Bi$_{2}$OS$_{2}$ (P4/nmm), isolated sheet, 1 layer
functional: LDA
calculated smallest direct gap: 0.869 eV
observed: bulk Bi2OS2 (tetragonal layered, CeOBiS2 type, P4/nmm): band gap = 0.99 eV (powder, diffuse reflectance)

Pb$_{6}$S$_{5}$Se (C2/m)
functional: PBE
calculated smallest direct gap: 0.241 eV

ordered GaP$_{0.6}$As$_{0.4}$ (100) (I-4m2), 5.9 Å film
functional: PBE+D4
calculated smallest direct gap: 0.841 eV
observed: GaP0.6As0.4 (alloy, F-43m): smallest direct gap = 2.16 eV (polycrystal, 1e+17 carriers per cm³, 300 K, electroreflectance)

MgO (001), 6.3 Å film
functional: HSE06@PBE
calculated smallest direct gap: 5.066 eV
observed: bulk MgO (NaCl type, Fm-3m): band gap = 8.0 eV

LaH3 (Fm-3m), (110) surface, 9.7 Å film
functional: PBE
calculated smallest direct gap: 0.363 eV
observed: bulk LaH3 (Fm-3m): optical gap = 1.87 eV

CeO$_{2}$ (100) (I4$_{1}$/amd), 8.5 Å film
functional: revPBE+D3(BJ)
calculated smallest direct gap: 1.446 eV
observed: bulk CeO2 (fluorite, Fm-3m): smallest direct gap = 3.37 eV (powder, diffuse reflectance)

B2NP (R3m), (11-20) surface, 5.8 Å film
functional: PBEsol
calculated smallest direct gap: 1.138 eV

Zn$_{2}$MgO$_{3}$ (Immm)
functional: HSE06@PBE
calculated smallest direct gap: 4.322 eV
observed: Zn2MgO3 (alloy, P63mc): band gap = 3.99 eV (film, optical transmission)

ordered Sn$_{0.5}$Si$_{0.5}$O$_{2}$ (010) (Cmmm), 12.9 Å film
functional: PBEsol
calculated smallest direct gap: 1.614 eV

CdPbTe$_{2}$ (11-20) (R-3m), 6.7 Å film
functional: PBEsol
remark: doubtful: the gap is so narrow that the bands may be crossed or inverted
calculated smallest direct gap: 0.185 eV

BiSb (P21/m), (010) surface, 11.2 Å film
functional: HSEsol
calculated smallest direct gap: 0.378 eV

vacancy-ordered double perovskite Cs$_{2}$TeCl$_{6}$
functional: PBEsol
calculated smallest direct gap: 2.782 eV

Si$_{2}$N$_{2}$O (010) (Cmc2$_{1}$), 8.3 Å film
functional: PBE0@PBE
calculated smallest direct gap: 5.316 eV

α-cristobalite GeO$_{2}$ (001), 5.5 Å film
functional: HSE03
calculated smallest direct gap: 3.346 eV
observed: bulk GeO2 (rutile, P42/mnm): optical gap = 5.35 eV (direct-allowed transition)

LaNO$_{4}$ (110) (I4$_{1}$/amd), 10.0 Å film
functional: PBE
calculated smallest direct gap: 3.120 eV

Al2B3N5 (C2), (100) surface, 6.3 Å film
functional: HSE06@PBE
calculated smallest direct gap: 4.744 eV

SnSSe (P3m1), sheet, 3 layers
functional: HSEsol
calculated smallest direct gap: 1.734 eV

ordered GaSe$_{0.5}$S$_{0.5}$ (P3m1), isolated sheet, 1 layer
functional: HSE06@PBE
calculated smallest direct gap: 3.232 eV

A-type Lu$_{2}$O$_{3}$ (0001), 11.4 Å film
functional: rSCAN
calculated smallest direct gap: 4.380 eV
observed: bulk Lu2O3 (cubic, Ia-3): band gap = 5.8 eV

zinc-blende SiC (110), 13.9 Å film, hydrogen-capped
functional: TPSS
calculated smallest direct gap: 1.729 eV
observed: bulk SiC (3C, F-43m): smallest direct gap = 6.0 eV (298 K)

AlB$_{3}$N$_{4}$ (11-20) (P3m1), 4.1 Å film
functional: HSE06
calculated smallest direct gap: 2.982 eV

InI (Cmcm)
functional: PBE
calculated smallest direct gap: 1.230 eV

ilmenite-type SnMgO$_{3}$ (11-20) (R-3), 5.3 Å film
functional: HSE06
calculated smallest direct gap: 3.597 eV

c-BP (110), 4.8 Å film
functional: HSE06
remark: doubtful: the step to a band edge, which was taken from another method's bands, may not hold here
calculated smallest direct gap: 0.938 eV
observed: BP (F-43m): smallest direct gap = 4.25 eV (film, photo- and electroreflectance)

CsTlClBr (P4mm), (110) surface, 3.4 Å film
functional: PBEsol
calculated smallest direct gap: 3.276 eV

SnZnPAs (010) (Cc), 4.1 Å film
functional: PBE
calculated smallest direct gap: 1.312 eV

SnS$_{2}$ (Fd-3m)
functional: PBE0@PBE
calculated smallest direct gap: 2.842 eV
observed: SnS2 (CdI2 type, P-3m1): smallest direct gap = 2.88 eV (single crystal, forbidden direct transitions, optical absorption)

MgTe (Fm-3m)
functional: HSEsol
calculated smallest direct gap: 2.845 eV
observed: MgTe (F-43m): band gap = 3.5 eV (quoted in the Experimental column of Table 1)

Bi$_{2}$Sb$_{2}$Se$_{3}$Te$_{3}$ (Cm)
functional: PBE+D3
calculated smallest direct gap: 0.688 eV

BiK$_{2}$SbTe$_{4}$ (C2/m)
functional: PBE
calculated smallest direct gap: 1.393 eV

GeBiSbSe4 (R3m)
functional: LDA
calculated smallest direct gap: 0.435 eV

CuAgLi$_{4}$Sb$_{2}$ (R3m)
functional: vdW-DF-C09
calculated smallest direct gap: 0.418 eV